Simulation summary

Crystal  Space group  System  measured  Theory  Remark  Maximum zone-center phonon frequency (no LO-TO splitting) [cm-1]
D022 Al₃Ta  -  uniaxially strained by +2% along [001]  -  vdW-DF-C09  without LO-TO splitting  365
MoTe₂  -  2D slab, strained +1% along both in-plane axes  -  MACE-MPA-0 (machine-learned potential)  without LO-TO splitting  266
tetradymite-type Sb₂SeTe₂  R3̄m  uniaxially strained by +3% along [112̄0]  unstrained Sb2SeTe2 (rhombohedral tetradymite-type, R-3m): highest zone-centre phonon = 168 cm⁻¹ (300 K, polarised micro-Raman)  DFT-LDA  without LO-TO splitting  176
2H-LiNbS₂  -  uniaxially strained by -3.6% along [112̄0]  -  CHGNet 0.3.0 (machine-learned potential)  without LO-TO splitting  325
Ge₂MgO₆Zn  R3  -  -  SevenNet-l3i5 (machine-learned potential)  without LO-TO splitting  658
BiClInLi  P6̄m2  -  -  PET-MAD-S 1.6 (machine-learned potential)  without LO-TO splitting  238
GaAlAs2  P3m1  -  -  PBE+D3(BJ)  without LO-TO splitting  360
AlN  Fm-3m  -  AlN (F-43m): highest zone-centre phonon = 646 cm⁻¹ (film, infrared spectroscopic ellipsometry)  SevenNet-l3i5 (machine-learned potential)  without LO-TO splitting  383
CdO  P4₂/mnm  -  CdO (rocksalt, Fm-3m): highest zone-centre phonon = 262 cm⁻¹ (infrared measurements)  PET-MAD-S 1.6 (machine-learned potential)  without LO-TO splitting  499
NbReS₄  -  2D slab, strained +2.4% along both in-plane axes  -  SevenNet-0 (machine-learned potential)  without LO-TO splitting  379
zinc-blende BiGa  -  in the unit cell of GaSb  -  GGA-PBE  without LO-TO splitting  198
GeO₈Si₂Sn  C2  uniaxially strained by +3.6% along [010]  -  r²SCAN  without LO-TO splitting  1102